Simulation summary

Calculations on BeCuAgSnTe4 [I-4] with PBEsol yield a second-order elastic constant C44 of 28.24 GPa, a largest normal-mode wavenumber at the simulation cell's Brillouin-zone center of 439.8 cm^-1, a mixing energy relative to BeCu2SnTe4 and BeAg2SnTe4 in the I-4 structure of 1.721 meV per atom, a Poisson's ratio (Voigt–Reuss–Hill average) of 0.320, an isotropic aggregate VP of 3.658 km/s and a transverse acoustic velocity vT in polycrystalline form of 1.884 km/s. With PBEsol, we obtain for tetragonal Ag3MnS4 [I-42m, tetragonal] a B0 of 72 GPa. With evGW0@r2SCAN, we obtain for Ba2Nb2O7 [C2/m] a calculated bandgap energy of 5.96 eV. Calculations on orthorhombic tridymite (silicon(IV) oxide) [C222_1, orthorhombic] with PBEsol yield a mean atomic volume of 15.3 Å^3/atom. In the lab, it shows a volume of 15.08 Å³/atom (diffraction).